Calculated properties

alpha-ThC2 (#15) / revTPSS / ΔHf: -0.36 eV atom⁻¹ [measured: formation enthalpy = -117 kJ/mol (α, monoclinic)]
hcp Y / PBE+D3 / unit-cell parameter a: 3.606 Å / cell length c: 5.597 Å [measured: a = 3.636, c = 5.761 Å (hcp)]
Ag2MoI4O14 (#15) / HSE06 / ΔHf: -0.49 eV atom⁻¹
hexagonal MgB2 / vdW-DF3-opt2 (remark: without LO-TO splitting) / highest optical phonon frequency at Γ: 685 cm⁻¹
NdB6 (Pm-3m) / revPBE+D3 / stiffness matrix element C33: 485 GPa / stiffness matrix element C44: 70.5 GPa / stiffness matrix element C66: 70.5 GPa [measured: C44 = 59 GPa (single crystal, 200 K, ultrasonic)]
ilmenite FeTiO3 / r²SCAN / volume per atom: 10.3 Å³ per atom [measured: volume = 10.53 Å³/atom (diffraction)]
AgAsSe2 (#166) / PBE+D3 / volume per atom: 20.8 Å³ per atom [measured: volume = 22.54 Å³/atom (diffraction)]
α-quartz-type GaAsO4 (P3121) / rev-vdW-DF2 / calculated min. direct gap: 3.25 eV